First-principles data

cubic CdS(110) on top of double perovskite Ca₃WO₆(10-1) by r2SCAN+rVV10 → W_sep 1.08 J m⁻², minimum interfacial distance 2.14 Å, interface dipole 0.758 eV
amorphous Al₀.₇Ba₀.₃O₀.₈₂N₀.₃₅ gate dielectric on GaN by r2SCAN (remark: a learned potential made the glass) → dielectric film density 3.84 g/cm³, electronic dielectric constant of the gate insulator 3.30
B2 TmTl(100)/orthorhombic CaTiO₃(010), coincidence cell 4 by r2SCAN+rVV10 with HSE06 band edges (remark: this method failed a lab check: a barrier's change between two metals on one substrate; 4f levels left out) → Schottky barrier to the conduction band 0.105 eV, Schottky barrier to the valence band 3.82 eV
CdSe(10-10) with a Sb overlayer by r2SCAN with HSE06 band edges (remark: this method failed a lab check: a barrier's change between two contacts on one III–V crystal; this method failed a lab check: a barrier's change between two nitrides or other such compounds on Si or Ge) → Schottky barrier to the conduction band 0.0933 eV, Schottky barrier to the valence band 1.32 eV
CoNi (space group Pbcm) by r2SCAN → total magnetic moment per atom 1.28 μB/atom; vs lab value: CoNi (alloy, Fm-3m): saturation moment per atom = 1.235 μB (magnetic induction)
Cr3N2 (space group I4/mmm), no spin by r2SCAN+rVV10 → average volume per atom 8.7 Å3/atom
alpha-quartz SiO₂ (space group P3₂21) by DD-r2SCANH → Eg^dir − Eg (DD-r2SCANH) 0.31 eV
Zr₈Hf₃ScCsN₁₆ (space group R-3m) by r2SCAN → average volume per atom 16.6 Å3/atom
InMgF₃ (space group Pm-3m) by derived from HSE06 and from an estimate of the branch point (r2SCAN+rVV10) → shifted branch-point energy relative to the valence band maximum 1.390 eV
monoclinic Al₂O₃(100) on top of hexagonal CuAlO₂(10-10) by r2SCAN+rVV10 → W_sep 0.825 J m⁻², minimum interfacial distance 1.87 Å, interface dipole 0.0239 eV
hexagonal PtSn(10-10) on top of B1 LiF(100) by r2SCAN+rVV10 (remark: this method failed a lab check: work of separation) → W_sep 0.261 J m⁻²
cubic NaCl(100) on top of orthorhombic SrSnO₃(010) by r2SCAN+rVV10 → W_sep 1.20 J m⁻², minimum interfacial distance 2.36 Å, interface dipole -0.250 eV
tetragonal MgF₂(100) on top of t-HfO₂(100), coincidence cell 2 by r2SCAN+rVV10 → W_sep 1.01 J m⁻², minimum interfacial distance 1.92 Å, interface dipole 0.983 eV
orthorhombic SrGd₂O₄(100)/monoclinic V₂O₅(001) by r2SCAN+rVV10 with HSE06 band edges (remark: 4f levels left out) → valence-band offset (film minus the substrate) 1.67 eV, conduction-band offset (film minus the substrate) 3.92 eV
hexagonal Nb₃Se₄(11-20)/hexagonal InGaO₃(0001) by r2SCAN+rVV10 with HSE06 band edges (remark: this method failed a lab check: a barrier's change between two metals on one substrate) → Schottky barrier to the conduction band 0.169 eV, Schottky barrier to the valence band 3.13 eV
cubic ZnS(110)/rhombohedral La₂GeI₂(0001) by r2SCAN+rVV10 with HSE06 band edges → valence-band offset (film minus the substrate) -1.39 eV, conduction-band offset (film minus the substrate) 1.38 eV
In0.3125Al0.6875As/GaSb on In0.625Al0.375As(001) by HSE06 with spin–orbit coupling → conduction-band offset (second layer minus the first layer) 0.141 eV, valence-band offset (first layer minus the second layer) -1.07 eV, computed band gap Eg of the first layer 1.62 eV, computed band gap Eg of the second layer 0.688 eV
Al₂PtNd (space group Cmcm), partner: Mg(0001), face: (1 1 2) by r2SCAN+rVV10 → work of adhesion to Mg(0001) (r2SCAN+rVV10) 1.75 J m⁻², ratio of work of adhesion to work of cohesion for the interface with Mg(0001) (DFT, r2SCAN+rVV10) 1.24, excess energy per unit area of the interface with magnesium (0001) at the r²SCAN+rVV10 level 0.55 J m⁻²
Fm-3m YH2(111) on F-43m ZnS(111)A, fit 2 by r2SCAN+rVV10 with HSE06 band edges (remark: this method failed a lab check: a barrier's change between two metals on one substrate) → Schottky barrier to the conduction band 1.47 eV, Schottky barrier to the valence band 1.94 eV
Fm-3m LiCl(100) on I4/mmm Ba2ZrS4(001) by r2SCAN+rVV10 with HSE06 band edges → valence-band offset (film minus the substrate) -2.37 eV, conduction-band offset (film minus the substrate) 4.16 eV
Bi2Se3 on SiH by r2SCAN+rVV10 → interlayer binding energy 8.60 meV/Å^2, d_int 2.65 Å, interface dipole 0.0345 eV
AlPtHf₆Sb (30-31) (space group P-6) by r2SCAN → γ_surf 2.02 J m⁻²
monoclinic HfTe₃(001) on top of rhombohedral LiPb(11-20) by r2SCAN+rVV10 → W_sep 0.690 J m⁻², minimum interfacial distance 2.84 Å, contact potential difference Φ(film) − Φ(substrate) 1.29 eV
F-43m ZnS(100) on I-4 ZnAl2Se4(100), fit 2 by r2SCAN+rVV10 → W_sep 1.82 J m⁻², minimum interfacial distance 2.21 Å, interface dipole 0.581 eV